| Crystal | Space group | System | expt. | Method | Remark | Result |
|---|---|---|---|---|---|---|
| germanium monophosphide (GeP) | - | point defect Si$_{P}$ in a sheet, site fraction 1/18 | - | HSEsol | - | calculated largest gap near E$_{F}$ 0.896 eV; calculated highest occupied to lowest unoccupied eigenvalue gap 0.896 eV; total spin moment m$_{s}$ of the cell 1 Bohr magnetons; maximum spin magnetic moment on a single atom 0.218 Bohr magnetons |
| InBi | P42/mnm | - | InBi (P4/nmm): volume = 29.88 Å³/atom (diffraction) | r2SCAN | - | V/N 40.8 Å^3/atom |
| cubic ZrFeRhGa | F$\bar{4}$3m | point defect Zr$_{Ga}^{0}$, 32-site supercell, all Δμ = 0 relative to the elemental phases | - | WC | doubtful: it includes the strain energy of another functional's geometry | formation enthalpy 0.90 eV |
| hexagonal magnesium carbodiimide (MgCN$_{2}$) | P6$_{3}$/mmc | point defect Sb$_{Mg}$, site fraction 1/18 | - | r2SCAN | - | substitutional energy 6.81 eV |